Computed values

LaIr₅ [P6/mmm, no. 191]; LAK; average volume per atom 18.4 Å3/atom [experiment: volume = 17.68 Å³/atom (diffraction)]
ordered W₀.₅Mo₀.₅ [Cmmm, no. 65]; r2SCAN meta-GGA; average volume per atom 15.7 Å3/atom
Ta₂W₃ [C2/m, no. 12]; DFT (PBE); average volume per atom 16.7 Å3/atom
MnSe [I-4m2], -1.2% biaxial strain in the (110) plane; DFT (PBE); average volume per atom 24.3 Å3/atom [experiment: unstrained MnSe (P63mc): volume = 24.70 Å³/atom (diffraction)]
Hf₂Fe₄SnC [P4/mmm, no. 123]; DFT (PBEsol); average volume per atom 12.7 Å3/atom
TiGe [F4̄3m, no. 216]; vdW-DF-cx; average volume per atom 24.5 Å3/atom
ZnGeCSe [I212121], at 10 GPa; PET-OMat-S+D3(BJ) (machine-learned potential); average volume per atom 15.4 Å3/atom
Pd₃P₂S₈ [P3̄m1, no. 164]; PET-OMat-S+D3(BJ) (machine-learned potential); average volume per atom 21.6 Å3/atom [experiment: volume = 22.54 Å³/atom (diffraction)]
GaAl₂Sb₃ [P3m1, no. 156]; DFT (PBEsol); average volume per atom 29.1 Å3/atom
PbGe [P6₃mc, no. 186], -0.75% biaxial strain in the (11-20) plane; PET-OMAD-S (machine-learned potential); average volume per atom 31.4 Å3/atom
hcp Ag, +0.5% uniaxial strain along [0001]; EAM (force field); average volume per atom 17.3 Å3/atom [experiment: unstrained Ag (P63/mmc): volume = 17.81 Å³/atom (diffraction)]
SnO2 [C2221]; PET-OMat-S (machine-learned potential); average volume per atom 23.3 Å3/atom [experiment: SnO2 (P42/mnm): volume = 11.91 Å³/atom (diffraction)]
Sr₂TiMnO₆ [P4/mmm, no. 123], at 12 GPa; DFT (PBEsol) (remark: not the ground state); average volume per atom 10.7 Å3/atom
AlTaO₄ [C2/m, no. 12], -1.5% biaxial strain in the (001) plane; DFT (PBE); average volume per atom 11.8 Å3/atom [experiment: unstrained AlTaO4 (C2/m): volume = 11.73 Å³/atom (diffraction)]
ZrV [Cmmm, no. 65]; DFT-LDA (remark: doubtful); average volume per atom 16.7 Å3/atom
Li₃As [P6₃/mmc, no. 194]; DFT (PBE); average volume per atom 16.3 Å3/atom [experiment: volume = 16.27 Å³/atom (diffraction)]
MoWO6 [P4mm]; DFT-LDA; average volume per atom 13.4 Å3/atom
Na2IrO3 [C2/m]; DFT (PBEsol); average volume per atom 11.3 Å3/atom
TiTaSiGe [Pmmm, no. 47], +1% biaxial strain in the (001) plane; DFT (PBEsol); average volume per atom 15.6 Å3/atom
Hf₂ZrNbO₈ [Pmm2, no. 25]; PET-OMat-S (machine-learned potential); average volume per atom 11.2 Å3/atom
KInHf₂Se₆ [Amm2, no. 38]; DFT (PBEsol); average volume per atom 28.0 Å3/atom
AuCuSn₈ [C222, no. 21], -1.2% biaxial strain in the (100) plane; SevenNet-l3i5 (machine-learned potential); average volume per atom 25.3 Å3/atom
GeSnO₃ [Amm2, no. 38], at 7.5 GPa; AM05; average volume per atom 12.9 Å3/atom
ScAlO₃ [R32, no. 155], R32 order with 88% unlike pairs; MACE-MPA-0 (machine-learned potential); average volume per atom 10.3 Å3/atom [experiment: ScAlO3 (Pnma): volume = 9.30 Å³/atom (283 K, diffraction)]
TiPd₅ [F4̄3m, no. 216]; EAM (force field); average volume per atom 16.0 Å3/atom
δ-MoN [P6₃mc, no. 186], +1% biaxial strain in the (0001) plane; DFT (PBE); average volume per atom 10.3 Å3/atom [experiment: unstrained MoN (P63mc): volume = 10.01 Å³/atom (diffraction)]
cubic SrTiO3 [Pm-3m]; DFT (PBE); average volume per atom 12.2 Å3/atom [experiment: volume = 11.91 Å³/atom (diffraction)]
TbV₂B₂ [Fddd, no. 70]; DFT (PBE); average volume per atom 14.6 Å3/atom
rhombohedral Sb [R3̄m, no. 166], at 1 GPa; DFT (PBE); average volume per atom 31.0 Å3/atom [experiment: Sb (R-3m) at ambient pressure: volume = 30.21 Å³/atom (299 K, diffraction)]
ZnSnO₃ [C2/m, no. 12], -1.5% uniaxial strain along [001]; MACE-MPA-0 (machine-learned potential); average volume per atom 12.7 Å3/atom
ErS [P63/mmc]; PET-OMat-S (machine-learned potential); average volume per atom 20.8 Å3/atom [experiment: ErS (Fm-3m): volume = 20.15 Å³/atom (diffraction)]
ordered Y₃Sc₀.₅Ga₀.₅N₄ [C2/m, no. 12], -1.5% uniaxial strain along [010]; DFT (PBEsol); average volume per atom 13.2 Å3/atom